First-principles data

KLaHfTiO₆ (F4̄3m, No. 216) (under 2 GPa pressure) was studied in r²SCAN, where its a-axis lattice constant equals 7.970 angstrom, its ρ_calc equals 6.565 g/cm3, its average distance from each atom to its closest neighbor equals 2.129 angstrom, its shortest center-to-vertex distance in the K coordination polyhedron equals 2.818 angstrom, its distance from potassium to the furthest atom in its first coordination sphere equals 2.818 angstrom and its relative change in volume ΔV/V0 equals -1.019 %.
Within GGA-PBE, MnFeNi₂ (Pmmm, No. 47) (+1% biaxial strain parallel to (100)) is found to have an a-axis lattice constant of 2.607 angstrom, a b lattice parameter of 3.466 angstrom, a c of 5.309 angstrom, a ρ_calc of 7.899 g/cm3, an average distance from each atom to its closest neighbor of 2.535 angstrom and a shortest center-to-vertex distance in the Mn coordination polyhedron of 2.556 angstrom.
When NbN (Fm-3m) is measured, a = 4.39 Å (cubic, 298 K) and the density is 8.47 g/cm³ (cubic, 298 K). NbN (Fm3̄m, No. 225) was studied in GGA-PBE, where its a-axis lattice constant equals 4.419 angstrom, its ρ_calc equals 8.229 g/cm3, its average distance from each atom to its closest neighbor equals 2.210 angstrom and its shortest Nb nearest-neighbor distance equals 2.210 angstrom.
Within GGA-PBEsol, Ni2AuIn3 (Cccm) is found to have an a-axis lattice constant of 5.288 angstrom, a b lattice parameter of 9.427 angstrom, a c of 8.935 angstrom, a ρ_calc of 9.825 g/cm3, an average distance from each atom to its closest neighbor of 2.654 angstrom and a shortest center-to-vertex distance in the Au coordination polyhedron of 2.644 angstrom.
ordered GeSe₀.₅S₀.₅ (Pmc2₁, No. 26) was studied in rev-vdW-DF2, where its a-axis lattice constant equals 3.790 angstrom, its b lattice parameter equals 4.352 angstrom, its c equals 10.82 angstrom, its ρ_calc equals 4.770 g/cm3 and its average distance from each atom to its closest neighbor equals 2.486 angstrom.
Within LDA, MgZnO2 (R-3m) (-1% biaxial strain in the (0001) plane) is found to have an a-axis lattice constant of 2.944 angstrom, a c of 14.54 angstrom, a ρ_calc of 5.555 g/cm3, an average distance from each atom to its closest neighbor of 2.077 angstrom, a shortest center-to-vertex distance in the Zn coordination polyhedron of 2.108 angstrom and a distance from zinc to the furthest atom in its first coordination sphere of 2.108 angstrom.
ordered In₀.₇₅Ga₀.₂₅P (P3m1, No. 156) (ε_[11̄00] = -1%, uniaxial) was studied in r²SCAN, where its a-axis lattice constant equals 4.059 angstrom, its c equals 27.00 angstrom, its ρ_calc equals 4.609 g/cm3, its average distance from each atom to its closest neighbor equals 2.480 angstrom, its shortest center-to-vertex distance in the P coordination polyhedron equals 2.369 angstrom and its distance from phosphorus to the furthest atom in its first coordination sphere equals 2.564 angstrom.
Within PBE+U, RbNiVF₆ (Imma, No. 74) is found to have an a-axis lattice constant of 7.303 angstrom, a b lattice parameter of 7.528 angstrom and a c of 10.43 angstrom.
Within GGA-PBEsol, a sheet of Hf3VSe8 (remark: doubtful) is found to have an a-axis lattice constant of 7.191 angstrom, an average distance from each atom to its closest neighbor of 2.571 angstrom, a vertical distance between the top and bottom atoms of 3.259 angstrom, a shortest center-to-vertex distance in the V coordination polyhedron of 2.523 angstrom and a distance from vanadium to the furthest atom in its first coordination sphere of 2.523 angstrom.
ordered CuGaS₁.₅Se₀.₅ (P1, No. 1) (C2 configuration, 50% heteroatomic pairs) was studied in GGA-PBEsol, where its a-axis lattice constant equals 5.346 angstrom, its b lattice parameter equals 5.362 angstrom, its c equals 6.514 angstrom, its ρ_calc equals 4.816 g/cm3 and its average distance from each atom to its closest neighbor equals 2.289 angstrom.
Within GGA-PBE, NaGdGa₆ (P4/mmm, No. 123) (-4.5% biaxial strain parallel to (110)) is found to have an a-axis lattice constant of 4.286 angstrom, a c of 8.205 angstrom, a ρ_calc of 6.617 g/cm3, an average distance from each atom to its closest neighbor of 2.901 angstrom, a shortest center-to-vertex distance in the Ga coordination polyhedron of 2.901 angstrom and a distance from gallium to the furthest atom in its first coordination sphere of 3.155 angstrom.
Within GGA-PBEsol, Rb₄HCl₃ (P4/mmm, No. 123) is found to have an a-axis lattice constant of 4.568 angstrom, a c of 12.82 angstrom, a ρ_calc of 2.788 g/cm3, an average distance from each atom to its closest neighbor of 3.153 angstrom, a shortest center-to-vertex distance in the H coordination polyhedron of 3.083 angstrom and a distance from hydrogen to the furthest atom in its first coordination sphere of 3.230 angstrom.
Within GGA-PBEsol, Ba₂SrTi₃O₉ (Amm2, No. 38) (-1.2% biaxial strain parallel to (001)) is found to have an a-axis lattice constant of 3.888 angstrom, a b lattice parameter of 5.551 angstrom, a c of 17.01 angstrom, a ρ_calc of 5.880 g/cm3, an average distance from each atom to its closest neighbor of 2.060 angstrom and a shortest center-to-vertex distance in the Sr coordination polyhedron of 2.653 angstrom.
Within GGA-PBEsol, Cs₂YAsSe (P6̄m2, No. 187) is found to have an a-axis lattice constant of 4.728 angstrom, a c of 11.01 angstrom, a ρ_calc of 3.963 g/cm3, an average distance from each atom to its closest neighbor of 3.112 angstrom, a shortest center-to-vertex distance in the As coordination polyhedron of 2.730 angstrom and a distance from arsenic to the furthest atom in its first coordination sphere of 2.730 angstrom.
Within GGA-PBEsol, Ba₂TiSnO₆ (P4/mmm, No. 123) is found to have an a-axis lattice constant of 4.067 angstrom, a c of 8.097 angstrom, a ρ_calc of 6.659 g/cm3, an average distance from each atom to its closest neighbor of 2.166 angstrom, a shortest center-to-vertex distance in the Ti coordination polyhedron of 1.947 angstrom and a distance from titanium to the furthest atom in its first coordination sphere of 2.034 angstrom.
Measurements on Be12Ti (I4/mmm) find a = 7.35, c = 4.19 Å (powder diffraction) and a density of 2.28 g/cm³ (ceramic). Within GGA-PBE, Be12Ti (I4/mmm) is found to have an a-axis lattice constant of 7.318 angstrom, a c of 4.166 angstrom, a ρ_calc of 2.323 g/cm3, an average distance from each atom to its closest neighbor of 2.161 angstrom, a shortest center-to-vertex distance in the Ti coordination polyhedron of 2.568 angstrom and a distance from titanium to the furthest atom in its first coordination sphere of 2.789 angstrom.
NbW₃S₇Se (P3m1, No. 156) (ε_[11̄00] = +2%, uniaxial) was studied in PBE+D3(BJ), where its a-axis lattice constant equals 3.248 angstrom, its c equals 24.18 angstrom, its ρ_calc equals 7.215 g/cm3, its average distance from each atom to its closest neighbor equals 2.432 angstrom, its shortest center-to-vertex distance in the S coordination polyhedron equals 2.408 angstrom and its distance from sulfur to the furthest atom in its first coordination sphere equals 2.457 angstrom.
Within GGA-PBE, PtNi₇Si₈ (Cm, No. 8) (ε_[010] = -1.5%, uniaxial) is found to have an a-axis lattice constant of 11.47 angstrom, a b lattice parameter of 6.642 angstrom, a c of 5.299 angstrom, a ρ_calc of 6.835 g/cm3, an average distance from each atom to its closest neighbor of 2.303 angstrom and a shortest center-to-vertex distance in the Pt coordination polyhedron of 2.383 angstrom.
Within r2SCAN+D3(BJ), VMo3Te2S6 (Pm) (+0.8% uniaxial strain along [100]) is found to have an a-axis lattice constant of 5.997 angstrom, a b lattice parameter of 3.216 angstrom, a c of 12.63 angstrom, a ρ_calc of 5.462 g/cm3, an average distance from each atom to its closest neighbor of 2.437 angstrom and a shortest center-to-vertex distance in the S coordination polyhedron of 2.317 angstrom.
Within GGA-PBEsol, MgZn₆O₇ (C2/m, No. 12) (ε_[010] = -2.4%, uniaxial) is found to have an a-axis lattice constant of 13.28 angstrom, a b lattice parameter of 2.946 angstrom, a c of 7.433 angstrom, a ρ_calc of 6.522 g/cm3, an average distance from each atom to its closest neighbor of 2.108 angstrom and a shortest center-to-vertex distance in the Zn coordination polyhedron of 2.110 angstrom.
In the lab, MnO2 (Pnma) shows a = 9.273, b = 2.864, c = 4.522 Å (298 K, time-of-flight neutron powder diffraction, on the paper's own axes). In the lab, unstrained MnO2 (ramsdellite, Pnma) shows a density of 4.87 g/cm³ (X-ray density). Within GGA-PBE, ramsdellite MnO₂ (-3% biaxial strain parallel to (001)) is found to have an a-axis lattice constant of 9.013 angstrom, a b lattice parameter of 2.784 angstrom, a c of 4.786 angstrom, a ρ_calc of 4.808 g/cm3, an average distance from each atom to its closest neighbor of 1.880 angstrom and a shortest center-to-vertex distance in the O coordination polyhedron of 1.876 angstrom.
As measured, LiAg3Ir2O6 (C2/m) has a = 5.275, b = 9.137, c = 6.483 Å (powder XRD, on the paper's own axes). Within GGA-PBE, LiAg₃Ir₂O₆ (C2/m, No. 12) (ε_[010] = -1%, uniaxial) is found to have an a-axis lattice constant of 5.369 angstrom, a b lattice parameter of 9.160 angstrom, a c of 6.612 angstrom, a ρ_calc of 8.611 g/cm3, an average distance from each atom to its closest neighbor of 2.059 angstrom and a shortest center-to-vertex distance in the Ag coordination polyhedron of 2.127 angstrom.
Hf4Fe5Ni3 (P63/mmc) was studied in GGA-PBE, where its a-axis lattice constant equals 4.919 angstrom and its c equals 15.96 angstrom.
Within GGA-PBEsol, ordered Ga₀.₅Al₁.₅O₃ (R3̄, No. 148) (ε_[0001] = -1.5%, uniaxial) is found to have an a-axis lattice constant of 4.859 angstrom, a c of 13.70 angstrom, a ρ_calc of 4.388 g/cm3, an average distance from each atom to its closest neighbor of 1.861 angstrom, a shortest center-to-vertex distance in the O coordination polyhedron of 1.839 angstrom and a distance from oxygen to the furthest atom in its first coordination sphere of 2.013 angstrom.